Simulation summary

| formula | symmetry | functional | result | measured |
|---|---|---|---|---|
| Cu2Ga2Se3S | C2 | DFT (r2SCAN) | band-gap shift per unit pressure 64.0 meV/GPa; calculated slope of Eg versus the natural logarithm of volume -4.70 eV; calculated change in the smallest direct energy gap per unit volumetric strain -4.70 eV; hydrostatic bulk modulus 73.4 GPa | - |
| ordered Ca4Sb2.5P0.5 | I-4 | r2SCAN+rVV10 | principal component of the electric field gradient at the phosphorus site 2.10 ×10²¹ V/m²; η of the EFG at P 0.00 | - |
| C15H10Br2N2O2 | P-1 | r2SCAN+rVV10 | electron effective mass me* at 19° to [101] 8.1 m_0; electron effective mass me* at 9° to [10−1] 15 m_0 | - |
| defect chalcopyrite ZnGa2Se4 | - | DFT (r2SCAN) | VBM-referenced center of mass of the occupied Se 4p partial DOS -2.30 eV | - |
| Y4TiO4Se4 | C2/m | hybrid DFT (HSE06) | calculated direct band gap 1.30 eV; calculated band gap with SOC 1.18 eV | band gap 0.32 eV (polycrystal, transport gap) |
| Sn4Sb2P | R-3m | r2SCAN+rVV10 | shear modulus 34.6 GPa; Young's modulus (Y) 84.7 GPa; Poisson's ratio ν 0.22; crystallographic density Dx 6.58 g cm⁻³; hydrostatic bulk modulus 50.5 GPa; Ranganathan–Ostoja-Starzewski anisotropy index 0.68 | - |
| Ca2CoSbO6 | P21/m | r2SCAN+U shifted to the HSE06 gap | refractive index n for 589 nm light polarised at 34° to the c axis 2.08; index of refraction at 34° to the a-axis for a wavelength of 589 nm 2.08; nb(589 nm) 2.43 | - |
| Mg2ZnIn8 | P4/mmm | DFT (r2SCAN) | zinc 3d occupation number per atom 10; occupied Zn 3d band centre relative to EF -7.78 eV; indium 5s occupation number per atom 1.3; occupied In 5s band centre relative to EF -5.02 eV; indium 5p occupation number per atom 2.1; occupied In 5p band centre relative to EF -3.43 eV | - |